Task: estimate the DFT-PBEsol result for a (11-20)-oriented rhombohedral WSiC2 surface (space group R3m, #160) (7.7 Å film).
Answer: mean distance to the nearest neighbour 1.887 Å, distance between the film's outermost nuclei 6.503 Å and shortest distance between two atoms 1.800 Å

Task: estimate the PET-OMAD-S (machine-learned potential) result for trigonal MgSnN2 (space group P3m1, #156).
Answer: elastic constant C44 49.75 GPa, Poisson's ratio (Hill average) 0.290, longitudinal speed of sound in a polycrystal 6.311 km/s, transverse speed of sound in a polycrystal 3.431 km/s and elastic Debye temperature 472.4 K

Q: What does rev-vdW-DF2 give for NbMoS4 (space group Pmma)?
A: The volume is 19 Å³ per atom.

Task: estimate the DFT-PBE result for a (11-20)-oriented rhombohedral Cd2Hg2ZnTe5 surface (space group R3m, #160) (9.3 Å film).
Answer: surface energy 0.1 J/m²

Q: What does DFT (r2SCAN) give for the (110) surface of thortveitite-type Mg2As2O7 (space group C2/m) (15.5 Å film) (remark: doubtful: it includes the strain energy of another functional's geometry)?
A: The surface energy is 0.7 J/m².

Task: estimate the DFT-PBEsol result for C40 TaSi2 (space group P6222).
Answer: lattice constant a 4.761 Å, lattice constant c 6.550 Å, density 9.187 g/cm³, mean distance to the nearest neighbour 2.564 Å and shortest distance between two atoms 2.548 Å
In the lab, TaSi2 (P6222) shows a = 4.77, c = 6.55 Å and a density of 9.07 g/cm³ (C40).

Task: estimate the DFT (LDA) result for cubic InMo (space group Pm-3m, #221).
Answer: calculated band gap 0.0 eV

Task: estimate the PET-OMat-S (machine-learned potential) result for yttrium-site zirconium in elpasolite Rb2NaYF6 (1 in 4).
Answer: substitution energy 1.5 eV